formula  symmetry  system  method  result  lab value
HfMnO3  Pnma  -  HSE06  theoretical direct band gap 4.87 eV  -
PdNiRb2F6  Pmma  -  r2SCAN+U  theoretical direct band gap 2.13 eV  -
RbInSnI6  Imma  -  HSE06  theoretical direct band gap 1.58 eV  -
chalcopyrite magnesium silicon nitride  I-42d  -  r2SCANh  theoretical direct band gap 4.99 eV; crystal density 3.18 g/cm^3; energy above the convex hull of competing phases 34 meV/atom  MgSiN2 (Pna21): smallest direct gap 6.35 eV (film, optical transmittance), density 3140 kg/m³ (ceramic, 300 K)
AlScCO  P-3m1  -  HSE06  theoretical direct band gap 2.13 eV  -
lithium tin trichloride (LiSnCl3)  R3c  -  HSE06  theoretical direct band gap 4.65 eV  -
Fe2Ba3O8  C2/m  -  r2SCAN+U  theoretical direct band gap 0.69 eV  -
PaLuO4  R-3m  -  HSE06  theoretical direct band gap 4.90 eV  -
Rb2Li3GaO4  Ibam  -  HSE06  theoretical direct band gap 5.45 eV  -
LaInO3  Cmcm  -  HSE06  theoretical direct band gap 4.33 eV  -
sodium hydrogen fluoride (NaHF2)  I4/mcm  -  HSE06  theoretical direct band gap 9.25 eV; crystal density 2.59 g/cm^3; energy above the convex hull of competing phases 43 meV/atom  NaHF2 (R-3m): density 2.14 g/cm³
NaAgP2S6  C2  -  HSE06  theoretical direct band gap 2.88 eV; crystal density 2.65 g/cm^3; energy above the convex hull of competing phases 12 meV/atom  -
LuPbRbF6  P-1  no spin  PBE  theoretical direct band gap 5.21 eV  -
YTlS2  P63/mmc  -  HSE06  theoretical direct band gap 3.13 eV; crystal density 5.65 g/cm^3  -
AgRb2AsS4  P-1  -  HSE06  theoretical direct band gap 2.72 eV  -
NaCuSnSe2  P4/nmm  -  HSE06  theoretical direct band gap 0.67 eV  -